First-principles data

According to DFT-PBEsol, the (100) YTiGe surface in P4/nmm, tetragonal (10.0-Å-thick slab) has an electronic DOS in a window of about ±0.2 eV centered on the Fermi energy of 1.290 states/eV per atom.
According to DFT-PBEsol, the (11-20) Ti2Sn surface in P63/mmc, hexagonal (9.4-Å-thick slab) has an electronic DOS in a window of about ±0.2 eV centered on the Fermi energy of 0.953 states/eV per atom.
According to DFT (LDA), hcp Co in P63/mmc has an electronic DOS in a window of about ±0.2 eV centered on the Fermi energy of 0.889 states/eV per atom, a DOS spin polarization near E_F of -66.16 % and a largest local magnetic moment (spin contribution) of 1.654 μB. Measurements on it find an ordered moment of 1.71 μB (powder, for Co).
At the SevenNet-l3i5 (machine-learned potential) level, a neutral In-on-Sc antisite (site 3 of 3) in Sc6InN7 in C2/m (28-atom cell, from the pure elements) shows a formation enthalpy of 4.7 eV.
At the r²SCAN+SOC level, the (100) α-ThSi2-type LaSi2 surface in I41/amd, tetragonal (10.7-Å-thick slab) (remark: doubtful: it includes the strain energy of another functional's geometry) shows a surface energy per unit area of 1.1 J/m².
At the PBE+D3 level, C substituting for N (site 4 of 4) in α-Si3N4 in P31c (1 in 16) (remark: doubtful: it includes the strain energy of another functional's geometry) shows a substitutional energy of 3.7 eV.
According to DFT (LDA), a 2D form of rhombohedral BiI3 (thickness of 2 layers) has a calculated band gap of 2.3 eV. Experiment gives BiI3 (6-layer polytype, R-3) a band gap of 2.8 eV (film, 1 layer, scanning tunnelling spectroscopy).
According to DFT-r2SCAN, Ge-site Sn (Sn_{Ge}) (next to 6 Pd and 3 Ti) in TiPdGe in P-62m, hexagonal (1-in-9 replacement) has an a of 6.627 angstrom, a lattice parameter c of 3.763 angstrom, a mean dopant-site bond length (CN = 9) of 2.704 angstrom and a ΔV/V (per-atom volumes) of 2.119 %.
According to HSE06@PBE, ordered InSe0.75S0.25 in C2/m, monoclinic has a calculated band gap of 1.2 eV.
At the DFT-PBE level, a neutral In-on-Al antisite (site 3 of 3) in InAl3As4 in R3m (32-atom cell) shows a calculated widest gap in the density of states around E_F of 0.754 eV and a calculated HOMO-LUMO gap of 0.754 eV.
At the DFT-PBEsol level, the (11-20) ordered Sc0.5Al0.5N surface in P3m1, trigonal (5.0-Å-thick slab) shows a valence band maximum below the vacuum level of 4.3 eV.
At the DFT-PBEsol level, Mo-site Ti (Ti_{Mo}) in LiMoC2 in R-3m, rhombohedral (1-in-7 replacement) shows a substitutional energy of -0.2 eV.
According to DFT-PBE, ordered Hf0.75Zr0.25O2 in Immm, orthorhombic has a formation energy of -3.5 eV atom⁻¹.
According to DFT-r2SCAN, the (110) surface of zinc-blende GaAs in F-43m (6.0 Å film) has a calculated smallest valence-to-conduction band gap at the same k-point of 1.151 eV. In experiments on bulk GaAs (sphalerite, F-43m), the band gap is 1.42 eV (298 K).
At the DFT-r2SCAN level, AgO in P42/mmc, tetragonal shows an a of 3.235 angstrom and a lattice parameter c of 5.548 angstrom.
According to DFT-PBEsol, the (100) ordered Mg0.2Cd0.8Se0.4Te0.6 surface in I-4m2, tetragonal (4.5-Å-thick slab) has a ⟨d_NN⟩ of 2.646 angstrom, a height difference between the highest and lowest nuclei in the film of 2.986 angstrom and a separation of the closest pair of atoms of 2.498 angstrom.
According to DFT-r2SCAN, Ag-site Mn (Mn_{Ag}) in LiAgGa2Te4 in I-4, tetragonal (1-in-4 replacement) has a substitutional energy of 0.3 eV.
According to PBE0@PBE, the (010) GeSe2 surface in Fdd2, orthorhombic (15.5-Å-thick slab) has a calculated band gap of 3.0 eV. Experiment gives bulk GeSe2 (amorphous) an optical gap of 2.24 eV (298 K, approximate).
At the DFT-PBEsol level, the (100) VNbO4 surface in I-4m2, tetragonal (7.7-Å-thick slab) shows an electron work function of 4.4 eV.
According to DFT-PBE, PdAu3 in Fm-3m, cubic (remark: doubtful: the cell and its end members may not have kept one structure) has an alloy formation energy referenced to the Im-3m phases of gold and palladium of -76.90 meV atom⁻¹.
According to DFT-PBE, the (11-20) alpha-LiAlO2 surface (12.7-Å-thick slab) has an electron affinity (EA) of 2.3 eV.
According to DFT-PBE, P-site Si (Si_{P}) in zinc blende BP in F-43m, cubic (1-in-27 replacement) (remark: doubtful: the moment doesn't fit the electron count, so bands are partly filled on this k-mesh) has a total spin moment per cell of 0.743 μB and a largest local magnetic moment (spin contribution) of 0.033 μB.
At the DFT-PBE level, Si-site Ga (Ga_{Si}) (site 3 of 5) in PbSi5Ge6 in P3m1, trigonal (Ga doping level: 20%) shows an electronic DOS in a window of about ±0.4 eV centered on the Fermi energy of 0.163 states/eV per atom.
According to DFT-PBEsol, La substituting for Y (next to 1 Co) in Y2CoAgBi2 in R3m (1 in 8) has a substitutional energy of -0.1 eV.
According to DFT (LDA), ZrSnSSe3 in Cm, monoclinic has a volume of 24 Å³ per atom.
At the r²SCAN+rVV10 level, the (110) VN surface in F-43m, cubic (7.7-Å-thick slab) (remark: doubtful: it includes the strain energy of another functional's geometry) shows a surface energy per unit area of 1.9 J/m².
At the PBE+D3(BJ) level, a 2D form of TiMo2VTe8 in Pm, monoclinic (thickness of 2 layers) shows a ⟨d_NN⟩ of 2.713 angstrom, a vertical distance between the top and bottom atoms of 23.59 angstrom and a mean interlayer spacing ⟨d⟩ of 13.02 angstrom.
At the DFT-PBEsol level, In-site Zn (Zn_{In}) in Mo3InTe3 in P63/m, hexagonal (1-in-4 replacement) shows a calculated HOMO-LUMO gap of 0.000 eV.
According to DFT-PBEsol, Zn2Sn2Sb3P in P1 has a calculated band gap of 0.0 eV.
At the DFT (LDA) level, a neutral Ge-on-C antisite (Ge_{C}) (site 1 of 2) in Ge3C in P3m1, trigonal (32-atom simulation cell) shows an electronic DOS in a window of about ±0.4 eV centered on the Fermi energy of 0.136 states/eV per atom.
According to WC, Sb-site Bi (Bi_{Sb}) (site 1 of 2) in a sheet of GeSb2Te4 (1-in-8 replacement) (remark: doubtful) has a valence band maximum below the vacuum level of 4.6 eV.
At the CHGNet 0.3.0 (machine-learned potential) level, TaPt3 in Pmmn, orthorhombic shows a volume of 16 Å³ per atom. As measured, it has a volume of 15.39 Å³/atom (diffraction).